Calculated properties

cubic perovskite lead metastannate, at p = 3 GPa
functional: GW (G0W0 from PBE)
calculated direct band gap: 3.606 eV
expt.: PbSnO3 (Fd-3m) at ambient pressure: band gap = 2.8 eV (powder, UV-vis diffuse reflectance)

6H-SiC (P63mc), started as P63mc
functional: vdW-DF-cx
remark: doubtful: it includes the strain energy of another functional's geometry
energy relative to the R3m phase: -0.24 meV atom⁻¹

S (P3221), +0.75% biaxial strain in the (0001) plane
functional: r2SCAN+D3(BJ)
volume per atom: 24.2 A^3/atom
expt.: unstrained S (Fddd): volume = 26.15 Å³/atom (293 K, diffraction)

Cu2Te (dicopper telluride) (#141)
functional: DFT (PBE)
energy relative to the Fm-3m phase: 51.91 meV atom⁻¹

zirconium nickel germanide ZrNiGe2 (#31), (010)-plane biaxial strain: -1%
functional: MACE-MPA-0 (machine-learned potential)
volume per atom: 16.2 A^3/atom

Nb3Mo3Co7 intermetallic (#160), -1% axial strain in the [0001] direction
functional: DFT (r2SCAN)
average DOS within approximately ±0.4 eV of the Fermi level: 1.121 states/eV per atom
strain energy: 1.712 meV atom⁻¹
applied uniaxial stress (σ > 0 for tension): -4.278 GPa

hafnium zirconium tin sulfide HfZrSnS6 (#156), (0001)-plane biaxial strain: +2%
functional: PET-OMat-S+D3(BJ) (machine-learned potential)
volume per atom: 22.6 A^3/atom

MoOS (#129)
functional: DFT (r2SCAN)
remark: doubtful: it relaxed to a cell whose proportions differ from the given one's by over 8%
volume per atom: 14.3 A^3/atom

indium gallium oxide InGaO3 (#194)
functional: SevenNet-0 (machine-learned potential)
enthalpy of formation: -1.76 eV/atom

zirconium niobium oxide Zr3Nb2O10 (#12)
functional: DFT (LDA)
remark: doubtful: it includes the strain energy of another functional's geometry
enthalpy of formation: -3.48 eV/atom

CdGeAs4P2 (P-6m2), at 6 GPa
functional: DFT (PBE)
volume per atom: 18.4 A^3/atom

Cs2Te (dicesium telluride) (#194)
functional: DFT (PBEsol)
incompressibility: 14 GPa

Sr2NiTeO6 (#87)
functional: DFT (PBE)
remark: not the ground state
magnetic moment per atom: 0.20 μB per atom

ordered SnS1.5Se0.5, ultrathin sheet, in the unit cell of W2S3Se
functional: DFT (LDA)
average DOS within approximately ±0.2 eV of the Fermi level: 0.261 states/eV per atom

ordered InP0.5As0.25Sb0.25 (#115)
functional: MACE-MPA-0 (machine-learned potential)
incompressibility: 55 GPa

GeScSb3S7 (P3m1), -2% uniaxial strain along [0001]
functional: DFT (LDA)
strain energy: 1.296 meV atom⁻¹
applied uniaxial stress (σ > 0 for tension): -1.002 GPa

ordered Hg0.5Cd0.5Se (#156), in the unit cell of HgZnSe2
functional: PBE+D3
calculated direct band gap: 0.218 eV

hafnium tantalum silicide HfTaSi (#38), [010] axis strained by +3%, remaining dimensions unchanged
functional: DFT (PBEsol)
average DOS within approximately ±0.2 eV of the Fermi level: 0.742 states/eV per atom

HfCoGa5 intermetallic (#123), (001)-plane biaxial strain: -0.5%
functional: DFT (PBE)
average DOS within approximately ±0.2 eV of the Fermi level: 0.374 states/eV per atom
strain energy: 0.542 meV atom⁻¹
mean in-plane normal stress in the tension-positive convention: -0.969 GPa

tin tungsten oxide SnWO5 (#107)
functional: HSE06@PBE
calculated direct band gap: 4.267 eV

K5NaSe3 (P-62m), at 6 GPa
functional: GLLB-SC
calculated direct band gap: 3.676 eV

ordered AlTe0.25Se0.5S0.25 (#156)
functional: PBE+D3(BJ)
lowest Γ-point phonon frequency excluding acoustic modes (imaginary reported as negative): 22.46 cm⁻¹
mean high-frequency relative permittivity: 7.091
long-wavelength index of refraction (isotropic average): 2.663

ordered Sn2.25Si0.75O4 (#21), (001)-plane biaxial strain: +3%
functional: DFT (PBEsol)
volume per atom: 15.0 A^3/atom

ordered Al1.5Ga0.5Se3 (#146)
functional: DFT (LDA)
conduction-band effective mass: 0.08 mₑ

ordered Hf0.75Zr0.25Se2 (#111)
functional: DFT (PBE)
lowest Γ-point phonon frequency excluding acoustic modes (imaginary reported as negative): -28.72 cm⁻¹

hafnium tungsten oxide HfWO5 (#26)
functional: DFT (PBEsol)
volume per atom: 17.1 A^3/atom

Se (elemental selenium) (#51), (100)-plane biaxial strain: +2.4%
functional: DFT (LDA)
remark: doubtful
⟨vF⟩: 11.90 10⁵ m/s

Ag2CuAl (P2/m)
functional: DFT (PBEsol)
average DOS within approximately ±0.4 eV of the Fermi level: 0.252 states/eV per atom

cesium lithium cobalt fluoride Cs2LiCoF6 (#166), (0001)-plane biaxial strain: +2%
functional: DFT (r2SCAN)
maximum site-projected spin moment: 3.117 Bohr magnetons

Li2CdGeO4 (#12)
functional: PBEsol+D3(BJ)
conduction-band effective mass: 0.36 mₑ

Ru2P (Fm-3m)
functional: PET-OMat-S (machine-learned potential)
enthalpy of formation: -0.32 eV/atom

SrMnPt intermetallic (#26)
functional: DFT (PBE)
cell parameter a: 4.391 angstrom
b lattice parameter: 8.304 angstrom
c: 7.555 angstrom